Calculated properties

1. Si2N2O (Cmc21): HSE06@PBE calculated E$_{g}$^dir 6.604 eV
2. ordered MoSe$_{1.5}$Te$_{0.5}$ (P3m1, No. 156): PBEsol0 calculated E$_{g}$^dir 2.288 eV [experimental value: MoSe1.5Te0.5 (alloy, P63/mmc): optical gap = 1.42 eV (1 layer, photoluminescence peak)]
3. PTaF$_{8}$ (Cmmm, No. 65): PBE0@PBE calculated E$_{g}$^dir 4.881 eV
4. Ca2AlNbO6 (P4/mmm): HSE06@PBE calculated E$_{g}$^dir 3.683 eV
5. SiO2 (P1): PBE0@PBE calculated E$_{g}$^dir 8.309 eV [experimental value: SiO2 (P42/mnm): optical gap = 8.75 eV (single crystal, 290 K, optical absorption threshold)]
6. Sn$_{2}$PF (Pmn2$_{1}$, No. 31): HSE06@PBE calculated E$_{g}$^dir 1.320 eV
7. zirconium diselenide (ZrSe$_{2}$), ultrathin sheet: DFT-HSE06 calculated E$_{g}$^dir 1.870 eV
8. Li$_{3}$GeC$_{2}$ (Imm2, No. 44), lattice parameters set to Li$_{3}$SiC$_{2}$ values: HSE06@PBE calculated E$_{g}$^dir 1.710 eV